Be2Hf in P6/mmm, (11-20) surface, 11.3 Å film / HSE06 / density of states within about 0.2 eV of the Fermi energy: 0.616 states/eV per atom
rhombohedral AuCuSn<sub>2</sub> in #148 / r2SCAN / unit cell dimension a: 7.372 Å / lattice parameter c: 15.91 Å
Pb6STe2Se3 in C2/m / PBEsol / V/N: 29.3 Å³ per atom
(3 1 1) L12 TaIr<sub>3</sub> surface in #221, 5.9 Å thin film / PBEsol / surface energy γ: 3.75 J/m^2
orthorhombic W<sub>2</sub>Ru<sub>5</sub>Co in #38, neutral interstitial O, 32-atom simulation cell, with respect to the elemental phases / PBEsol / E<sub>form</sub>: 0.15 eV
orthorhombic HfV<sub>3</sub>O<sub>8</sub> in #47, vanadium-site Fe (site 1 of 3), substitution level 1/9 / r2SCAN / density of states within about 0.4 eV of the Fermi energy: 0.282 states/eV per atom / spin polarization around the Fermi energy: 89.74 % / net spin magnetic moment per cell: 12 μ_B / max. atomic spin moment m<sub>s</sub>: 3.983 μ_B
hexagonal VMo<sub>2</sub>NbSe<sub>8</sub> in #187, neutral interstitial H, 36-site supercell / PBEsol / density of states within about 0.4 eV of the Fermi energy: 0.347 states/eV per atom / spin polarization around the Fermi energy: -1.76 % / net spin magnetic moment per cell: 1.365 μ_B / max. atomic spin moment m<sub>s</sub>: 0.622 μ_B
CuSnSb2 in I-42d, (110) surface, 10.9 Å film / r2SCAN / density of states within about 0.2 eV of the Fermi energy: 0.321 states/eV per atom
CoSb2O6 in P-31m / PBEsol (remark: not the ground state) / max. atomic spin moment m<sub>s</sub>: 2.612 μ_B; vs experimental value: CoSb2O6 (P42/mnm): ordered moment 3.3 μB (for Co, give or take 0.2, extrapolated to 0 K, by neutron diffraction)
orthorhombic Si<sub>4</sub>C<sub>3</sub>Ge in #25, C-site N (site 2 of 2), substitution level 1/12 / PBEsol / ΔE<sub>sub</sub>: -1.47 eV
beta-As<sub>2</sub>Te<sub>3</sub> in #166 / LDA / calculated band-gap energy: 0.00 eV; vs experimental value: As2Te3 (amorphous): optical gap 0.87 eV
tetragonal HfPdCuSi<sub>2</sub> in #119 / PET-OMat-S (machine-learned potential) / frequency of the lowest Γ-point optical mode (negative values denote imaginary frequencies): 104.6 cm-1